Computed values

Calculations on RuZrN in P4/nmm, no. 129 with HSE06 yield a second-order elastic constant C33 of 473.9 GPa, a second-order elastic constant C44 of 140.5 GPa, a VRH Poisson's ratio of 0.246, a polycrystalline longitudinal sound velocity of 7.389 km/s, a polycrystalline shear wave velocity of 4.291 km/s and an elastic Debye temperature θ_D of 608.6 K. Calculations on ordered MoS₁.₅Te₀.₅ in Pm, no. 6 with r²SCAN+D3(BJ) yield an average distance from the Mo site to its 6 nearest neighbors of 2.482 angstrom. With rVV10, we obtain for ordered BiSeI₀.₇₅Cl₀.₂₅ in Cm, no. 8 an electron band mass of 0.45 mₑ. Calculations on MgK₂GeCl₆ in R3̄, no. 148 with AM05 yield an enthalpy of formation of -1.53 eV atom⁻¹. With PBEsol, we obtain for W₂MoNb₂Al in C2/m, no. 12 a K_0 of 225 GPa. Calculations on Al₃GaLa in I4mm, no. 107 with LDA yield a calculated E_g of 0.00 eV. Calculations on AlCuSe₂ in P4₂/m, no. 84 (ε_biax = +0.75% in the (001) plane) with r2SCAN yield a cell volume per atom of 26.8 Å³/atom. Measurements on unstrained AlCuSe2 (I-42d) find a volume of 21.54 Å³/atom (diffraction). With TASK, we obtain for Cd₆TeS₅ in Cm, no. 8 a harmonic mean of the directional hole effective masses of 0.638 mₑ. Calculations on cubic CaSiO₃ perovskite in Pm3̄m, no. 221 (ε_biax = +1.5% in the (110) plane) with LDA yield a lowest optical phonon frequency at Γ (imaginary shown as negative) of 195.8 cm^-1, a mean clamped-ion dielectric constant of 3.823 and a direction-averaged n(0) of 1.955. Experimentally, unstrained CaSiO3 (phase not stated) has a refractive index of 1.62. With mBEEF, we obtain for RhV₂C in R3̄m, no. 166 (remark: doubtful: it includes the strain energy of another functional's geometry) an enthalpy of formation of -0.52 eV atom⁻¹. With r²SCAN+D3(BJ), we obtain for CdI2-type PtO₂ a unit-cell edge length a of 3.121 angstrom, a c of 4.087 angstrom, a crystal density of 10.94 g/cm3, an average distance from each atom to its closest neighbor of 2.028 angstrom and an average distance d_avg from O to the 3 nearest atoms of 2.028 angstrom. Experiment gives it a = 3.08, c = 4.19 Å (hexagonal) and a density of 10.2 g/cm³. With PBEsol, we obtain for ordered Al₀.₅Ga₁.₅NSb in P3m1, no. 156 a cell volume per atom of 17.7 Å³/atom. With PBEsol, we obtain for GaMn₂Ti in Fm3̄m, no. 225 (ε_biax = +2.4% in the (001) plane) (remark: doubtful) a total magnetic moment per atom of 0.73 μB per atom. With PBEsol, we obtain for B₂AsSb in P4̄m2, no. 115 ([100]–[001] shear strain: +3%) (remark: without LO-TO splitting) a highest-frequency Γ mode without LO–TO splitting of 677 cm^-1. With r2SCAN, we obtain for LaSrPSe in R3m, no. 160 (ε_biax = +1.6% in the (0001) plane) a lowest optical phonon frequency at Γ (imaginary shown as negative) of 91.50 cm^-1, a mean clamped-ion dielectric constant of 7.208 and a direction-averaged n(0) of 2.685. With HSE06, we obtain for Au₂InSb in Pm, no. 6 (uniaxial strain ε = -1.5% along [010]) (remark: doubtful: it relaxed to a cell whose proportions differ from the given one's by over 8%) a cell volume per atom of 21.9 Å³/atom. Calculations on ZnAuSrBa in R3m, no. 160 with vdW-DF3-opt1 yield a calculated E_g of 0.00 eV. With LDA+U, we obtain for La₃As₂Bi in P3̄m1, no. 164 (fixed Y₃As₂Bi cell) a DOS within ~0.2 eV of E_F of 0.270 states/eV per atom. With HSE06, we obtain for SnCoMnTi in F4̄3m, no. 216 a cell volume per atom of 13.5 Å³/atom. Calculations on wolframite-type MgWO4 in P2/c (-0.8% biaxial strain in the (001) plane) with HSE06 yield a calculated minimum vertical band gap of 4.954 eV. In the lab, MgWO4 (P2/c) shows an optical gap of 4.17 eV (at an unstated temperature, by ultraviolet–visible spectroscopy, on a sample made by solid-state reaction). Calculations on MnRh2Ga in Fm-3m (+1.5% uniaxial strain along [001]) with PBEsol yield a total magnetic moment per atom of 1.02 μB per atom. With HSE06, we obtain for Sc5Ga3N8 in Pmmm a calculated E_g of 1.80 eV. With PET-MAD-S 1.6 (machine-learned potential), we obtain for ordered CuAl₀.₅Ga₀.₅I₄ in C2, no. 5 an enthalpy of formation of -0.70 eV atom⁻¹. With PBEsol, we obtain for Cu₂NiW in P4mm, no. 99 a second-order elastic constant C13 of 174.8 GPa, a second-order elastic constant C33 of 257.7 GPa, a second-order elastic constant C44 of 136.6 GPa, a VRH Poisson's ratio of 0.319, a polycrystalline longitudinal sound velocity of 5.152 km/s and a polycrystalline shear wave velocity of 2.655 km/s.